DFT results

| Formula | Space group | System | Functional | Remark | Work function [eV] | experiment |
|---|---|---|---|---|---|---|
| V5Cr | Cmmm | (100) surface, 6.2 Å film | LDA | - | 5.05 | - |
| Mo2As3 | P21/m | (001) surface, 8.6 Å film | LDA | - | 4.87 | - |
| BaFeO5Sr2 | - | (010)-oriented slab, about 12 Å thick (on the ordered crystal's own axes), with Se for the outermost O | r2SCAN | doubtful | 4.26 | - |
| MoV(010) surface | Pmmn | 13.0 Å film | r2SCAN | - | 4.70 | - |
| GaPdSc(001) surface | Pnma | 11.2 Å film | SOGGA | - | 4.44 | - |
| Hf2IrSi2 | P4/mbm | (100) surface, 12.4 Å film | r2SCAN+SOC | - | 3.93 | - |
| SbTeU(100) surface | P4/nmm | 6.4 Å film | HSE06 | - | 4.39 | - |
| Al5NiPdSr(100) surface | Imm2 | 10.1 Å film | PBEsol | - | 4.01 | - |
| CrP2Ru(110) surface | Pmc21 | 8.1 Å film | r2SCAN | - | 5.13 | - |
| Ba2Zn(101) surface | I4/mcm | 11.0 Å film | optPBE-vdW | - | 2.64 | - |
| MoSnTi(110) surface | I4/mmm | 6.7 Å film | HSE06 | - | 4.51 | - |
| Ag2CuSnTe4(100) surface | I-42m | 9.2 Å film | LDA | - | 4.97 | - |
| LaPdSn2(001) surface | Cmcm | 4.6 Å film | optB88-vdW | - | 4.25 | - |
| HfTe8TiZr2 | P2/m | isolated sheet, 1 layer | r2SCAN+SOC | - | 4.92 | - |
| Au4InMgSc2(11-20) surface | R-3m | 4.7 Å film | r2SCAN+SOC | - | 4.17 | - |
| Sr4Mg5La | P4/mmm | (110) surface, 5.7 Å film | HSE06 | - | 2.77 | - |
| FeCo3 | I4/mmm | (100) surface, 3.5 Å film | r2SCAN | - | 4.48 | - |
| Sr8N4O | F-43m | (001) surface, 16.2 Å film | r2SCAN | - | 2.65 | - |
| SnZr2(100) surface | Pnma | 5.9 Å film | r2SCAN | - | 3.82 | - |
| Mo6Ta5Zr(001) surface | Immm | 20.4 Å film | r2SCAN+D3(BJ)+SOC | - | 4.73 | - |
| Mg3La3Ir2Au | P-62m | (10-10) surface, 13.1 Å film | vdW-DF-cx | - | 1.66 | - |
| Te2Ti | R-3m | isolated sheet, 2 layers | mBEEF | - | 5.13 | Te2Ti (1T-CdI2 type, P-3m1): work function 5.5 eV ((001) face, very-low-energy electron diffraction) |
| Ir4Rh | R-3m | (10-11) surface, 9.3 Å film | HSE06 | - | 5.25 | - |
| Ba3Mg2 | P4/mmm | (101) surface, 16.8 Å film | PBEsol | - | 2.72 | - |
| Co2Hf2Ir | - | (100)-oriented slab, about 10 Å thick (on the ordered crystal's own axes), with Fe for the outermost Co | HSEsol | doubtful | 3.45 | - |
| NbNiCuAl | F-43m | (110) surface, 6.3 Å film | r2SCAN | - | 4.60 | - |
| Au5Zn2 | C2/c | (001) surface, 7.3 Å film | vdW-DF2 | doubtful | 4.87 | - |
| ScTiSi | P4/nmm | (001) surface, 14.3 Å film | r2SCAN+rVV10 | - | 3.24 | - |
| Ir3Sc2Y(101) surface | P4/mmm | 12.3 Å film | SOGGA | - | 3.47 | - |
| AuCuIn | I4mm | (110) surface, 9.6 Å film | r2SCAN | - | 4.51 | - |
| Ag4Pd3(100) surface | Immm | 7.0 Å film | PBEsol | - | 4.65 | - |
| CrNiP2Sr(100) surface | I-4m2 | 15.2 Å film | PBEsol | doubtful | 3.95 | - |